{"formula": "RhRb₃H₆", "sg": "No. 225", "case": "(110) face, 6.1 Å thick", "xc": "DFT-r2SCAN", "surface energy per unit area [J/m2]": 0.33}
{"formula": "HfS", "sg": "I41md", "case": "(110) surface, 11.9 Å film", "xc": "DFT-HSE06", "ionization potential (IP) [eV]": 2.89}
{"formula": "Al₂CuIr₂MnZr₂", "sg": "No. 115", "case": "point defect Ag_Ir (site 1 of 2), 1 of 8 replaced", "xc": "DFT-HSE06", "remark": "doubtful: the average over energy may be far from the value at the Fermi level itself, and can even change the other way", "near-Fermi-level density of states (DOS, window half-width ≈ 0.4 eV) [states/eV per atom]": 0.262}
{"formula": "PtTi₃Si₄", "sg": "No. 6", "case": "point defect Ta_Ti (site 3 of 3), 1 of 12 replaced", "xc": "optB88-vdW", "near-Fermi-level density of states (DOS, window half-width ≈ 0.4 eV) [states/eV per atom]": 0.603}
{"formula": "demicheleite-(Cl) (BiSCl)", "sg": "No. 62", "xc": "HSE06@PBE", "calculated width of the largest electronic gap close to EF [eV]": 2.441, "calculated gap between the highest occupied and lowest unoccupied levels [eV]": 2.441, "measured": "band gap 1.9 eV (powder)"}
{"formula": "Tl₂YNaCl₆", "sg": "No. 148", "case": "(11-20) face, 7.5 Å thick", "xc": "DFT-PBEsol", "ionization potential (IP) [eV]": 6.57}
{"formula": "VOBr2", "sg": "Immm", "case": "sheet, 1 layer", "xc": "r2SCAN+D3(BJ)", "net spin moment [Bohr magnetons per atom]": 0.25}
{"formula": "TlRuF₆", "sg": "No. 148", "case": "point defect Co_Ru, 1 of 4 replaced", "xc": "PBEsol+SOC", "remark": "doubtful: the moment doesn't fit the electron count, so bands are partly filled on this k-mesh", "total magnetization of the cell [μ_B]": 8.642, "largest local spin magnetic moment μ_spin [μ_B]": 1.966, "maximum absolute local orbital moment [μ_B]": 0.089}
{"formula": "CuMgBa₄Ge₄O₁₄", "sg": "No. 81", "xc": "vdW-DF2", "remark": "doubtful: it includes the strain energy of another functional's geometry", "formation enthalpy [eV per atom]": -2.41}
{"formula": "Al₄Cu₂Ag", "sg": "No. 166", "case": "point defect V_Cu×, 28 atoms per supercell", "xc": "DFT (LDA)", "near-Fermi-level density of states (DOS, window half-width ≈ 0.4 eV) [states/eV per atom]": 0.304}
{"formula": "Hf2MoTi2S5Se5", "sg": "Cm", "xc": "DFT-HSE06", "near-Fermi-level density of states (DOS, window half-width ≈ 0.4 eV) [states/eV per atom]": 0.093, "spin polarization near the Fermi level [%]": 43.23, "largest local spin magnetic moment μ_spin [μ_B]": 1.518}
{"formula": "RhCu", "sg": "I41/amd", "case": "neutral Rh-on-Cu antisite, 32-atom cell", "xc": "rev-vdW-DF2", "near-Fermi-level density of states (DOS, window half-width ≈ 0.4 eV) [states/eV per atom]": 1.171}
{"formula": "ScPtGe", "sg": "Pnma", "case": "neutral Sc interstitial, 24-atom cell", "xc": "r2SCAN+SOC", "remark": "doubtful: the cell, or its vacuum, may be too small for this result", "near-Fermi-level density of states (DOS, window half-width ≈ 0.4 eV) [states/eV per atom]": 0.356}
{"formula": "CoRhTa₄", "sg": "No. 124", "xc": "DFT-HSE06", "remark": "doubtful: it includes the strain energy of another functional's geometry", "formation enthalpy [eV per atom]": -0.24}
{"formula": "Y6RhTe2", "sg": "P31m", "case": "neutral Rh interstitial, 27-atom cell", "xc": "DFT-r2SCAN", "maximum displacement of a host atom from its unrelaxed position [angstrom]": 0.481}
{"formula": "ScOBr", "case": "sheet", "xc": "N12", "E_vac − E_CBM [eV]": 4.00}
{"formula": "Ag2SO3", "sg": "P21/c", "case": "(001) surface, 4.7 Å film", "xc": "DFT-PBEsol", "calculated direct band gap [eV]": 2.914, "measured": "bulk Ag2SO3 (P21/c): optical gap 3.31 eV (powder, UV-vis diffuse reflectance)"}
{"formula": "Mg4AgGa5", "sg": "P4/mmm", "case": "(101) surface, 6.0 Å film", "xc": "DFT-r2SCAN", "remark": "doubtful: the cells may differ in a second way, such as a distortion that only some of them made, so their differences needn't come from the stated change", "surface energy per unit area [J/m2]": 0.66}
{"formula": "LaBr3", "case": "(0001) film, about 11 Å thick", "xc": "DFT (LDA)", "ionization potential (IP) [eV]": 6.62}
{"formula": "Pd₆Ca₂As₃", "sg": "No. 189", "xc": "SevenNet-0 (machine-learned potential)", "elastic constant C44 [GPa]": 19.61, "Voigt-Reuss-Hill Poisson ratio ν_VRH": 0.394, "longitudinal acoustic velocity (polycrystalline average) [km/s]": 3.834, "polycrystalline shear wave velocity [km/s]": 1.607, "θD from the mean sound velocity [K]": 202.4}
{"formula": "Hf2Cr3Al", "sg": "R-3m", "xc": "AM05", "near-Fermi-level density of states (DOS, window half-width ≈ 0.4 eV) [states/eV per atom]": 1.126}
{"formula": "Au₇Pd₅", "sg": "No. 12", "xc": "DFT-PBEsol", "remark": "without LO-TO splitting", "highest optical phonon frequency at Γ [1/cm]": 188}
{"formula": "SnGa₃Mg₄Sr₄", "sg": "No. 6", "xc": "SCAN+rVV10", "remark": "doubtful: it includes the strain energy of another functional's geometry", "energy of mixing ΔE_mix (reference states: SrMgSn and SrMgGa, both in space group Pnma) [meV per atom]": 6.246}
{"formula": "ZnNi₂Mn", "sg": "No. 225", "case": "point defect V_Zn×, 32 atoms per supercell", "xc": "PBEsol+DMFT", "largest screened d-shell local moment in the paramagnetic phase [μ_B]": 3.567, "highest instantaneous on-site magnetic moment of the d electrons [μ_B]": 3.703}
{"formula": "NbW2S5Te", "sg": "Cm", "case": "sheet, 1 layer", "xc": "rVV10", "cleavage energy Ecl [J/m2]": 0.47}
{"formula": "MoN", "sg": "No. 194", "case": "point defect Hf_Mo (site 1 of 2), 1 of 36 replaced", "xc": "DFT-PBEsol", "remark": "doubtful", "substitution energy E_sub [eV]": -2.13}
{"formula": "PdPt₂Si₄", "sg": "No. 166", "case": "(11-20) face, 9.6 Å thick", "xc": "HISS", "remark": "doubtful: it includes the strain energy of another functional's geometry", "surface energy per unit area [J/m2]": 1.34}
{"formula": "Mn3PtS8", "sg": "R-3m", "case": "neutral Pt-on-S antisite (next to 3 Mn), 24-atom cell", "xc": "DFT-HSE06", "calculated width of the largest electronic gap close to EF [eV]": 0.521, "calculated gap between the highest occupied and lowest unoccupied levels [eV]": 0.521, "total magnetization of the cell [μ_B]": 18, "largest local spin magnetic moment μ_spin [μ_B]": 3.577}
{"formula": "Mn₂CuSe₄", "sg": "No. 227", "case": "point defect Se_Cu×, 28 atoms per supercell", "xc": "HISS", "total magnetization of the cell [μ_B]": 29, "largest local spin magnetic moment μ_spin [μ_B]": 4.274}
{"formula": "Bi₂HgSrBa", "sg": "No. 36", "xc": "PET-OMat-S+D3(BJ) (machine-learned potential)", "formation enthalpy [eV per atom]": -0.71}
{"formula": "Sn₆Au₂Pd", "case": "(100) film, ~10 Å thick, indexed on the ordered crystal's axes, outermost Sn replaced by Pb", "xc": "DFT-PBEsol", "WF [eV]": 4.19}
{"formula": "GaMg", "sg": "No. 187", "case": "(11-20) face, 4.7 Å thick", "xc": "DFT-r2SCAN", "surface energy per unit area [J/m2]": 0.66}